Calculated properties

DFT (r2SCAN) predicts that Sr7Cu16CrO24 [Cm] has a net spin moment of 0.00 Bohr magnetons per atom.
DFT (r2SCAN) predicts that the intermetallic Fe<sub>5</sub>Sn (01-12) surface [P-3m1] has a γ<sub>surf</sub> of 1.82 J/m².
DFT (r2SCAN) predicts that Ti<sub>8</sub>In<sub>8</sub>ON<sub>3</sub> [R-3m] has a formation energy of -0.99 eV atom⁻¹.
evGW0 gives SiSe [Cmc2<sub>1</sub>] a calculated E<sub>gap</sub> of 1.69 eV.
hybrid DFT (HSE06) gives ZnGa<sub>2</sub>SiP<sub>4</sub> [I-42m] a calculated E<sub>gap</sub> of 2.14 eV.
scattering in proportion to the density of states in r²SCAN with spin-orbit coupling predicts that the thallium indium selenide TlIn<sub>5</sub>Se<sub>7</sub> [P2<sub>1</sub>/m] (temperature: 300, doping: 20) has a Seebeck coefficient at 300 K and an electron concentration of 10²⁰ cm⁻³ with a scattering rate proportional to the density of states of 4 uV/K and a thermoelectric power for 10²⁰ holes/cm³ at 300 K in the DOS scattering model of 26 uV/K.
hybrid DFT (HSE06) predicts that the strontium niobium oxide Sr<sub>3</sub>Nb<sub>2</sub>O<sub>8</sub> [R-3m] has a calculated lowest direct bandgap of 5.89 eV, a calculated band gap in the presence of spin-orbit coupling of 5.84 eV, a theoretical density of 4.67 g/cc and a ΔE vs. competing phases of 50 meV per atom.
DFT (r2SCAN) predicts that ZrCu2Cd [Fm-3m] has a minimum site-exchange energy of two unlike atoms of 0.82 eV.
DFT (r2SCAN) predicts that the intermetallic Fe<sub>6</sub>CoAl (111) surface [P4/mmm] has a γ<sub>surf</sub> of 2.49 J/m².
DFT (r2SCAN) gives the scandium selenide Sc<sub>3</sub>Se [Pnma] a cell volume per atom of 21.8 A^3/atom.
DFT (r2SCAN) predicts that GeV4Te8 [F-43m] has a maximum local magnetic moment of 1.98 Bohr magnetons, a saturation magnetization of 0.25 T, an absolute spin polarisation at the Fermi level of 93 % and a FM stabilisation energy against the most favourable competing order of 5 meV per magnetic atom.
hybrid DFT (HSE06) gives Be<sub>15</sub>HgGe<sub>16</sub>P<sub>32</sub> [P-4] a formation energy of -0.32 eV atom⁻¹.
r²SCAN+rVV10 gives monoclinic cerium bismuth selenide CeBi3Se6 [P2_1/m] a calculated lowest direct bandgap of 0.73 eV and a calculated band gap in the presence of spin-orbit coupling of 0.05 eV.
hybrid DFT (HSE06) gives the barium tin oxide Ba<sub>3</sub>SnO<sub>5</sub> [I4/mcm] a calculated E<sub>gap</sub> of 2.89 eV.
DFT-PBEsol gives the lithium interstitial in HoY<sub>3</sub>Fe<sub>4</sub>Ge<sub>8</sub>O<sub>28</sub> [P1] (remark: 4f moments left out) a change in cell volume induced by one extra lithium atom of 7.8 Å3 and a change in total cell magnetisation on addition of one lithium atom of 0.00 Bohr magnetons.
r²SCAN+rVV10 gives a neutral vacancy on the silver sublattice in Ag<sub>2</sub>HgGeTe<sub>2</sub>S<sub>2</sub> [C2] (Ag-rich conditions) an energy of formation of 0.41 eV.
the study of a defect (r²SCAN, against HSE06's band edges) predicts that interstitial bismuth in rhombohedral BiAlO<sub>3</sub> [R3c] has an energy of formation of the defect with the Fermi energy at the gap centre, in the growth limit that favours it of 7.31 eV and an interstitial formation energy at mid-gap (elemental reference) of 7.31 eV.
DFT (r2SCAN) predicts that intermetallic Fe<sub>6</sub>GaAl<sub>5</sub> [Cmmm] has a G of 80 GPa and a Young's modulus of 202 GPa.
DFT (r2SCAN) gives rock-salt RbI [Fm-3m] a cell volume per atom of 50.7 A^3/atom. In experiments on RbI (Fm-3m), the volume is 49.47 Å³/atom (diffraction).
DFT (r2SCAN) predicts that the lanthanum palladium boride La<sub>2</sub>Pd<sub>6</sub>B [Fm-3m] has a formation energy of -0.75 eV atom⁻¹.
DFT (r2SCAN) predicts that the indium tungsten oxide InWO<sub>4</sub> [P-1] has a net spin moment of 0.00 Bohr magnetons per atom.
DFT (r2SCAN) gives intermetallic NdMgHg [P-62m] a formation energy of -0.48 eV atom⁻¹.
DFT-PBEsol predicts that Nb [Im-3m] has a G of 28 GPa and a Young's modulus of 80 GPa. When it is measured, the shear modulus is 37.5 GPa (bcc, polycrystal, 298 K, commercial purity) and the Young's modulus is 105 GPa (bcc).
DFT (r2SCAN) gives intermetallic ZrNi<sub>2</sub> [Fd-3m] a theoretical density of 8.39 g/cc, a ΔE vs. competing phases of 56 meV per atom, a cohesive energy E<sub>c</sub> of 5.39 eV atom⁻¹ and a N(E<sub>F</sub>) of 0.97 per eV per atom.
DFT (r2SCAN) gives the (011) surface of Sn16O31Se [Fmm2] a γ<sub>surf</sub> of 1.16 J/m².
DFT (r2SCAN) gives the intermetallic MgPdCd (0001) surface [P6<sub>3</sub>/mmc] a γ<sub>surf</sub> of 1.07 J/m².
DD-r²SCANH with spin-orbit coupling gives ordered Mg<sub>0.25</sub>Zn<sub>0.75</sub>Te [I-42m] a smallest vertical gap relative to the band gap E<sub>g</sub>, both from DD-r2SCANH of 0.00 eV.
DFT (r2SCAN) gives the intermetallic Nd<sub>2</sub>Ni<sub>2</sub>Al (011) surface [Immm] (without spin polarization) a γ<sub>surf</sub> of 1.09 J/m².
r²SCAN, against HSE06's band edges gives Y on Ta's site in weberite-type La3TaO7 [Cmcm] an acceptor transition level relative to the valence band maximum of 1.15 eV and a deepest defect transition level, from the nearer of the VBM and CBM of 1.15 eV.
DFT (r2SCAN) predicts that LiSrPd2As2 [P-3m1] has a theoretical density of 6.63 g/cc, a ΔE vs. competing phases of 9 meV per atom, a cohesive energy E<sub>c</sub> of 3.74 eV atom⁻¹ and a N(E<sub>F</sub>) of 0.49 per eV per atom.
r²SCAN+D4 gives AlSb<sub>24</sub>As<sub>7</sub>S<sub>48</sub> [Cm] a theoretical density of 4.23 g/cc and a ΔE vs. competing phases of 21 meV per atom.
DFT (r2SCAN) gives GaAlN2 [P3m1] a G of 122 GPa and a Young's modulus of 306 GPa.